Computed values

In the lab, Re (P63/mmc) at ambient pressure shows a volume of 14.71 Å³/atom (diffraction). r2SCAN predicts that hcp Re (pressurized to 2.5 GPa) has a volume per atom of 14.6 Å^3/atom.

PET-MAD-S 1.6+D3(BJ) (machine-learned potential) gives Ge3Si3N8 (P-6) (+1.5% biaxial strain in the (0001) plane) a volume per atom of 11.5 Å^3/atom.

MACE-MPA-0 (machine-learned potential) gives Sn2Cu3Co3 (No. 160) a volume per atom of 15.0 Å^3/atom.

MACE-MPA-0+D3(BJ) (machine-learned potential) gives ZnSnO2 (No. 11) a volume per atom of 14.5 Å^3/atom.

r2SCAN gives Ni3PtTi4Si4 (No. 6) ((001) biaxial strain, ε = -2.4%) a volume per atom of 13.0 Å^3/atom.

r2SCAN gives Ti2WSi2Ge4 (C2) (+0.8% uniaxial strain along [010]) a volume per atom of 15.0 Å^3/atom.

In experiments on unstrained ScPO4 (I41/amd), the volume is 10.43 Å³/atom (diffraction). PET-OMAD-S (machine-learned potential) predicts that ScPO4 (No. 82) ((001) biaxial strain, ε = +1.6%) has a volume per atom of 21.8 Å^3/atom.

AM05 gives AlAg (No. 166) a volume per atom of 16.2 Å^3/atom.

PBEsol gives HfTaNbN3 (Imm2) (at 4 GPa) a volume per atom of 10.7 Å^3/atom.

When unstrained CdS (F-43m) is measured, the volume is 24.81 Å³/atom (diffraction). TPSS predicts that zinc-blende CdS ((111) biaxial strain, ε = -1.5%) has a volume per atom of 25.7 Å^3/atom.

PET-OMat-S (machine-learned potential) gives inverse Heusler CoMn2Si a volume per atom of 11.1 Å^3/atom.

LDA gives B2 AlCo (No. 221) a volume per atom of 11.0 Å^3/atom.

In the lab, Ni3Mo (Pmmn) shows a volume of 11.90 Å³/atom (diffraction). MACE-MPA-0 (machine-learned potential) gives D0a Ni3Mo a volume per atom of 12.0 Å^3/atom.

PBEsol predicts that InLaSrO4 (No. 107) has a volume per atom of 15.1 Å^3/atom.

PBE gives NbMoN2 (P3m1) a volume per atom of 10.5 Å^3/atom.

MACE-MPA-0 (machine-learned potential) gives Al3CuTi2 (No. 8) a volume per atom of 15.3 Å^3/atom.

PBE gives VHfN2 (No. 123) (remark: not the ground state) a volume per atom of 10.6 Å^3/atom.

PBE predicts that Li4Sb3Br3 (No. 8) has a volume per atom of 30.8 Å^3/atom.

As measured, Cr2O3 (R-3c) has a volume of 9.64 Å³/atom (diffraction). SevenNet-0 (machine-learned potential) gives Cr2O3 (R-3c) (remark: not the ground state) a volume per atom of 10.3 Å^3/atom.

LDA predicts that OsBC (No. 187) has a volume per atom of 9.0 Å^3/atom.

Experiment gives Pd (Fm-3m) a volume of 14.71 Å³/atom (diffraction). AM05 gives Pd (No. 225) a volume per atom of 14.6 Å^3/atom.

MACE-MPA-0 (machine-learned potential) gives ordered TaW0.5Mo0.5Si4 (No. 35) ((100) biaxial strain, ε = -3%) a volume per atom of 13.3 Å^3/atom.

PET-OMat-S (machine-learned potential) gives Sn2AsI (No. 166) (pressurized to 1.5 GPa) a volume per atom of 30.4 Å^3/atom.

LDA gives W2MoN3 (P-6m2) (-3% uniaxial strain along [1-100]) a volume per atom of 9.7 Å^3/atom.